ZrS (P4/nmm) (-0.8% biaxial strain in the (110) plane) was studied in DFT (PBEsol), where its cell volume per atom equals 17.0 Å3/atom. Measurements on unstrained ZrS (P4/nmm) find a volume of 19.88 Å³/atom (diffraction). LaSiZn (P-6m2, No. 187) was studied in r2SCAN meta-GGA, where its cell volume per atom equals 22.6 Å3/atom. Within DFT (PBEsol), C5Mo2Si2Ti (P3m1, No. 156) is found to have a near-Fermi-level density of states (DOS, window half-width ≈ 0.2 eV) of 0.360 states/eV per atom, a VRH shear modulus G of 68.87 GPa, a Young's modulus E in the Hill approximation of 186.8 GPa, a C11 of 338.0 GPa, a C12 of 149.7 GPa and a C13 of 141.7 GPa. ZnTe (F-43m) was studied in DFT (PBEsol), where its cell volume per atom equals 27.9 Å3/atom. Measurements on it find a volume of 28.22 Å³/atom (diffraction). Within SevenNet-l3i5 (machine-learned potential), AsHf4N2Te (P-6m2, No. 187) is found to have a cell volume per atom of 16.2 Å3/atom. VPdGeSi (Pmn21) was studied in PET-OMat-S (machine-learned potential) (remark: without LO-TO splitting), where its maximum zone-center phonon frequency (no LO-TO splitting) equals 366 1/cm. Within DFT (PBEsol), FePt2Rh (I-4m2) (at 4 GPa) is found to have a magnetization M of 0.86 μB/atom. Within PET-OMAD-S (machine-learned potential), AgAl4Au3 (I4mm, No. 107) is found to have a highest zone-center phonon frequency of the computed cell of 332.7 1/cm. Within SevenNet-l3i5+D3(BJ) (machine-learned potential), KRbMg2Ag2Te4 (C222) is found to have a cell volume per atom of 30.2 Å3/atom. Within HSE06+BSE, F6GeLi2 (P-31m, No. 162) (lattice fixed to that of Li2SnF6) is found to have a binding energy of the lowest zero-momentum exciton of 3.021 eV, a lowest dipole-allowed exciton energy of 6.139 eV and a n at 589 nm including e–h interaction of 1.501. MgSe2Te2Zn3 (Cm, No. 8) was studied in PBEsol+D3(BJ), where its cell volume per atom equals 25.3 Å3/atom. ClHNa2O (P4mm, No. 99) was studied in rVV10, where its electron effective mass equals 0.42 m_e.